Computed values

With r2SCAN+rVV10, we obtain for monoclinic CsGeI$_2$Br (space group Cm) a volume of 40 Å3/atom.

Calculations on rhombohedral SrCaAg$_2$I$_6$ (space group R$\bar{3}$) with r2SCAN yield a volume of 41 Å3/atom.

With r2SCAN, we obtain for tetragonal Pt$_2$BeGa$_2$Si (space group P$\bar{4}$m2) a volume of 16 Å3/atom.

Calculations on tetragonal Hf$_2$Ge$_2$SbTe (space group P4mm) with r2SCAN yield a volume of 21 Å3/atom.

With r2SCAN, we obtain for SrTaN2 (space group P21/m) a volume of 15 Å3/atom.

With r2SCAN+rVV10, we obtain for monoclinic AgBi$_2$S$_3$Cl (space group P2$_1$/m) a volume of 23 Å3/atom. As measured, it has a volume of 23.39 Å³/atom (diffraction).

With PBE, we obtain for hexagonal YMg$_3$Pd$_2$ (space group P6/mmm) a volume of 20 Å3/atom.

Calculations on Na4Sn4(C2O4)3F6 (space group P-1) with r2SCAN yield a volume of 14 Å3/atom. As measured, it has a volume of 13.95 Å³/atom (293 K, diffraction).